When Pd2SnZr (Fm-3m) is measured, a = 6.561 Å (cubic MnCu2Al-type full Heusler, 300 K, powder XRD).
Q: What does AM05 give for L21 Pd2SnZr?
A: The unit cell dimension a is 6.539 Å.

As measured, LiN3 (C2/m) has a = 5.627, b = 3.319, c = 4.979 Å (on the paper's own axes).
Q: What does GGA-PBEsol give for LiN3 (lithium nitride) (space group #12)?
A: The unit cell dimension a is 5.513 Å, the length of lattice vector b is 3.299 Å, the cell length c is 4.839 Å and the β is 104.92 deg.

Task: estimate the optB88-vdW result for CuCd(SeO3)2 (space group P21/c).
Answer: spin contribution to the Cu magnetic moment 0.59 μB

Q: What does GGA-PBEsol give for AlB2-type B2V (space group #191)?
A: The net magnetization is 0.0 μB/atom.

Task: estimate the r2SCAN+D4 result for pyrope garnet Al2Mg3O12Si3 (remark: without LO-TO splitting).
Answer: highest phonon wavenumber at q = 0 (without LO–TO splitting) 1075 cm⁻¹

Q: What does r2SCAN, with HSE06's ε∞ give for Cu3CdTi4O12 (copper cadmium titanium oxide) (space group #204)?
A: The ε_s is 231.

Task: estimate the PBE+D3 result for NaCl-type InTe (remark: the same as without the splitting, since it is a metal in PBE+D3).
Answer: frequency of the highest optical mode at Γ with LO–TO splitting 91.2 cm⁻¹

Experimentally, OV (Fm-3m) has a volume of 8.74 Å³/atom (diffraction).
Q: What does AM05 give for rock-salt OV?
A: The V/N is 9 Å³/atom.